DFT results

When mercury cobalt oxide (HgCoO2) (space group R3m, no. 160) is calculated with DFT-PBEsol (remark: not the ground state), the volume is 13.6 Å³/atom.
When CuAlTi2O6 (space group R3) (-1.2% biaxial strain in the (0001) plane) is calculated with rigid-ion Morse (force field), the volume is 9.3 Å³/atom.
When WN (P-6m2) is measured, the volume is 10.23 Å³/atom (diffraction). We ran DFT-PBE on WN (space group P63/mmc) and found that its volume is 10.3 Å³/atom.
When KAlMo2O8 (space group P-3m1) (+1.2% biaxial strain in the (0001) plane) is calculated with DFT-PBE, the volume is 16.9 Å³/atom.
We ran DFT (r2SCAN) on BiGaAl2Sb4 (space group P-4m2) and found that its volume is 32.5 Å³/atom.
When intermetallic V2Co3Cu3 (space group C2/m, no. 12) ([001] axis strained uniaxially by -1.5%) is calculated with PET-OMat-S (machine-learned potential), the volume is 11.5 Å³/atom.
When intermetallic CaZrAg2Pb2 (space group P-62m, no. 189) (pressurized to 2 GPa) is calculated with PET-MAD-S 1.6 (machine-learned potential), the volume is 23.0 Å³/atom.
When In2NP (space group P3m1, no. 156) is calculated with DFT-PBE, the volume is 21.0 Å³/atom.
When NbW2MoSi8 (space group P2/m) is calculated with DFT (LDA), the volume is 13.5 Å³/atom.
We ran DFT-PBEsol on Cd6Se5Te (space group P3m1, no. 156) and found that its volume is 29.1 Å³/atom.
We ran DFT-PBE on WTi3Si4 (space group Pmm2) (+0.5% biaxial strain in the (001) plane) and found that its volume is 15.0 Å³/atom.
When CdSe (P63mc) at ambient pressure is measured, the volume is 28.05 Å³/atom (diffraction). When wurtzite CdSe (pressurized to 6 GPa) is calculated with DFT (LDA), the volume is 25.0 Å³/atom.
When GeSiTi2 (space group Pmmm, no. 47) (+2.4% (100) biaxial strain) is calculated with DFT-PBE, the volume is 15.9 Å³/atom.
In the lab, unstrained YAlO3 (P63/mmc) shows a volume of 12.34 Å³/atom (diffraction). When YAlO3 (space group R-3c) (+1.5% biaxial strain in the (0001) plane) is calculated with PET-OMat-S (machine-learned potential), the volume is 10.6 Å³/atom.
When NiCu7 (space group Fm-3m) (+2% biaxial strain in the (001) plane) is calculated with PET-OMat-S (machine-learned potential), the volume is 11.7 Å³/atom.
We ran DFT-PBE on intermetallic LiY4Cr3Sn4 (space group P6_3mc, no. 186) and found that its volume is 23.4 Å³/atom.